Pt₂PdMn₃ [P3m1] by DFT (LDA) (remark: not the ground state) → magnetic moment 1.86 μB/atom
Co₂NiPd₃ [P3m1] by TPSS → density of states within about 0.2 eV of the Fermi level 1.139 states/eV per atom, spin polarisation near the Fermi level -71.76 %, largest spin moment on one atom 2.053 μB
As₄S₅ [P2₁/m] by r²SCAN+D3(BJ) → volume 25.2 Å³/atom [observed: volume = 25.16 Å³/atom (diffraction)]
TlHF2 [P63/mmc] by DFT (PBEsol) → hole mass (harmonic mean over directions) 2.850 m_e, shear modulus (Hill average) 3.34 GPa, Young's modulus (Hill average) 9.58 GPa, elastic constant C11 27.80 GPa, elastic constant C12 20.06 GPa
BiVF₆ [R3̄], at the lattice parameters of BiCrF₆ by DFT (r2SCAN) (remark: doubtful: it relaxed to a cell whose proportions differ from the given one's by over 8%) → magnetic moment 0.25 μB/atom
Mg₃TaAu₄ [P4/mmm] by BLYP → density of states within about 0.2 eV of the Fermi level 0.429 states/eV per atom
LiLuO₂ [I4₁/amd], biaxially strained by +1.5% in the (110) plane, cell otherwise fixed by AM05 → hole mass (harmonic mean over directions) 0.967 m_e, energy relative to the unstrained cell 4.664 meV/atom, mean in-plane stress, positive in tension 3.664 GPa
C₅N₄ [R3c] by HSE06+D3 → calculated band gap 7.66 eV
K₂ScTlCl₆ [R3], R3 ordering, 80% unlike pairs by PET-OMat-S (machine-learned potential) → formation energy -2.04 eV/atom
NiAs-type MgS [P6₃/mmc] by r²SCAN+rVV10 → calculated band gap 4.03 eV
C18H8B2N4O4 [P-1], at 3 GPa by DFT (LDA) (remark: doubtful: the gap is so narrow that the bands may be inverted) → electron effective mass 1.88 m_e
CaZn₂O₃ [Immm] by HSEsol → calculated smallest direct gap 3.697 eV, hole mass (harmonic mean over directions) 1.054 m_e, shear modulus (Hill average) 59.85 GPa, Young's modulus (Hill average) 157.9 GPa, Poisson's ratio (Hill average) 0.320, longitudinal speed of sound in a polycrystal 6.463 km/s